Simulation summary

NaGeSb [P6_3mc] by vdW-DF3-opt2 => formation enthalpy -0.19 eV per atom
BaZn3In [I4mm] by DFT-PBEsol => average DOS within approximately ±0.2 eV of the Fermi level 0.618 states/eV per atom, isotropic shear modulus μ (Hill approximation) 17.24 GPa, VRH Young's modulus 46.27 GPa, c11 90.74 GPa, c12 13.44 GPa, c13 43.17 GPa
In2Ga3AlP2As4 [P1] by SCAN+rVV10 => formation enthalpy -0.37 eV per atom
Ga3BN2P2 [P-4m2] by TASK => electron band mass 0.22 m_0
AgCuZnSiSe4 [I-4], (100)-plane biaxial strain: +1% by DFT (LDA) (remark: without LO-TO splitting) => highest optical phonon frequency at Γ 397 cm⁻¹
LiTaIrAl [F-43m] by r2SCAN+D3(BJ) => lowest zone-center optical phonon frequency (negative if imaginary) 176.5 cm⁻¹, one-third of the trace of the high-frequency dielectric tensor 18.44, polarization-averaged long-wavelength refractive index 4.294, Δn (n_e − n_o) 0.000
Sc2MoAl5 [I4mm], constrained to the Sc2MoGa5 lattice by AM05 => average DOS within approximately ±0.2 eV of the Fermi level 0.479 states/eV per atom
barium metasilicate [P2_12_12_1] by DFT-PBEsol => static ε_r 12.5; vs lab value: static permittivity = 11.1 (polycrystal, 92.4% dense, Hakki-Coleman resonator)